| crystal | space group | system | functional | remark | mean atomic volume [A^3/atom] | experiment |
|---|---|---|---|---|---|---|
| CaH2 (calcium hydride) | Fm-3m | input cell of Pbcn symmetry | SevenNet-0 (machine-learned potential) | - | 13 | CaH2 (Pnma): volume = 12.23 Å³/atom (293 K, diffraction) |
| Sr3In2O6 | I4/mmm | -1.5% (001) biaxial strain | PBEsol | - | 15 | - |
| Sn2GeSi | R-3m | +1.2% (11-20) biaxial strain | r2SCAN | - | 28 | - |
| Sc5RhPd4 | P4/mmm | - | SevenNet-l3i5 (machine-learned potential) | - | 18 | - |
| LiRhSe2 | P-3m1 | - | r²SCAN+rVV10 | - | 18 | - |
| palmierite-type barium orthovanadate | - | +1% uniaxial strain parallel to [1-100] | r2SCAN | - | 16 | unstrained Ba3V2O8 (R-3m): volume = 15.88 Å³/atom (diffraction) |
| CoCu2Al4 | C2/m | +3% biaxial strain in the (001) plane | r2SCAN | - | 13 | - |
| CaRuC | P4/nmm | at a pressure of 3 GPa | AM05 | - | 18 | - |
| TaNbPt8 | Cmmm | - | r2SCAN | - | 16 | - |
| LaC2 (lanthanum dicarbide) | C2/c | - | r2SCAN | - | 17 | LaC2 (I4/mmm): volume = 16.95 Å³/atom (diffraction) |
| W4Ni | I4/m | -1% biaxial strain in the (001) plane | MACE-MPA-0 (machine-learned potential) | - | 15 | - |
| Nb (niobium) | - | -0.8% (110) biaxial strain | optB88-vdW | - | 18 | unstrained Nb (Im-3m): volume = 18.07 Å³/atom (diffraction) |
| GaAl6BN8 | P3m1 | - | r2SCAN | - | 10 | - |
| As4Te5 | P2_1/m | - | r²SCAN+D3(BJ) | - | 33 | - |
| chalcopyrite CuBSe2 | I-42d | -3% biaxial strain in the (001) plane | HSE06 | - | 16 | - |
| Mg3Zn3S5Se | P1 | -1.2% uniaxial strain along [100] | PBEsol | - | 21 | - |
| HfZnGa2 | P4/mmm | - | HSE06 | - | 16 | - |
| Cs5AuO2Te | P4/mmm | - | PBEsol | - | 38 | - |
| In4AlN4Sb | R3m | -1% (0001) biaxial strain | PET-MAD-S 1.6 (machine-learned potential) | - | 17 | - |
| NaClF6 | R-3 | - | PBEsol | - | 13 | - |
| CdZnS2 | P3m1 | +2% (0001) biaxial strain | PBEsol | - | 22 | - |
| NaSnF2Cl | P2_1/m | - | HSE06 | - | 20 | - |
| La4NiO8 | Cmmm | - | PBEsol | - | 13 | - |
| MgSrO4 | C2/m | at 12 GPa | PBEsol | - | 11 | - |
| Ta2Ru5 | R-3m | - | r2SCAN | - | 15 | - |
| Hg2Tl4SeO | P2/m | - | r2SCAN | doubtful: it relaxed to a cell whose proportions differ from the given one's by over 8% | 30 | - |
| NiWAs2 | P6_3/mmc | - | HSE06 | - | 15 | - |
| Nb3Ta2Mo2 | R-3m | - | r²SCAN+SOC | - | 17 | - |
| Hf6Ga2Ge | P4/mmm | - | MACE-MPA-0 (machine-learned potential) | - | 22 | - |
| Ta2MoPt | P4/mmm | - | PBEsol | - | 16 | - |
| LiLuS2 | R-3m | - | LDA | - | 18 | - |
| SrHgF4 | Cmcm | - | r2SCAN | - | 18 | - |